Q: What does PET-MAD-S 1.6 (machine-learned potential) give for zincblende indium phosphide in F4̄3m (pressurized to 2 GPa)?
A: The volume is 25.0 Å³/atom.
Measurements on InP (F-43m) at ambient pressure find a volume of 25.41 Å³/atom (diffraction).

Task: estimate the GGA-PBE result for Al₂GaN₃ in P3m1 (biaxially strained by -3% in the (0001) plane).
Answer: volume 10.5 Å³/atom

Task: estimate the GGA-PBEsol result for Al₂AsSb in P4̄m2.
Answer: hole mass (harmonic mean over directions) 0.188 m_e, shear modulus (Hill average) 33.17 GPa, Young's modulus (Hill average) 84.37 GPa, elastic constant C11 112.5 GPa and elastic constant C12 26.25 GPa

Q: What does GGA-PBEsol give for tetragonal yttrium dicarbide (pressurized to 3 GPa)?
A: The resistivity times mean free path, ρλ (in the basal plane) is 11.36 10⁻¹⁶ Ω m² and the resistivity times mean free path, ρλ (along c) is 7.991 10⁻¹⁶ Ω m².

Task: estimate the HSE06@PBE result for ZnMgO₂ in P4̄m2 (+1.6% equibiaxial strain in (100), other strain components zero).
Answer: computed smallest direct gap 3.582 eV
In experiments on ZnMgO2 (alloy, P63mc), the band gap is 4.5 eV (film).

Q: What does GGA-PBEsol give for CoVSi in F4̄3m?
A: The lattice constant a is 5.362 Å, the density is 5.945 g/cm³ and the mean distance to the nearest neighbour is 2.322 Å.

Task: estimate the GW (G0W0@PBE) result for rorisite (CaFCl) in P4/nmm (biaxially strained by +3% in the (001) plane).
Answer: computed band gap 9.01 eV

Q: What does rev-vdW-DF2 give for boron nitride in P6̄m2 (+3% equibiaxial strain in (0001), other strain components zero)?
A: The energy relative to the unstrained cell is 49.58 meV/atom and the mean in-plane stress, positive in tension is 27.98 GPa.